First-principles data

Compound, Space group, Case, expt., Method, Remark, Result
Hf2NbTi2C5, Imm2, +2% biaxial strain in the (001) plane, -, DFT-r2SCAN, -, calculated E_gap 0.0 eV
Sn2Cu3Ag3, Pmm2, -, -, DFT-PBE, -, density of states N(E) averaged over approximately E_F ± 0.2 eV 0.268 states/eV per atom
1T-HfS2, P-3m1, "+2% uniaxial strain along [11-20], other dimensions held", -, PBE+D3(BJ), -, mean nearest-neighbor separation 2.534 Å; d_min(S–first shell) 2.534 Å; distance from S to its farthest first-shell neighbor 2.549 Å
AlScO3, R32, -, -, SCAN, -, calculated E_gap 5.0 eV
hcp Fe, P63/mmc, -, "Fe (Im-3m): volume 11.78 Å³/atom (298 K, diffraction)", DFT (LDA), -, mean atomic volume 10 Å3/atom
TiOCl, Pmmn, +3% biaxial strain in the (001) plane, -, rVV10, doubtful, elastic strain energy 14.31 meV per atom
MoSSe, P-3m1, -, "MoSSe (P3m1): optical gap 1.78 eV (film, 1 layer, 0 K, photoluminescence of the neutral exciton)", r2SCAN+rVV10, -, calculated E_gap 0.8 eV
GeBiSbTe4, -, two-dimensional (2D) nanosheet, -, PW91, -, calculated E_gap 0.9 eV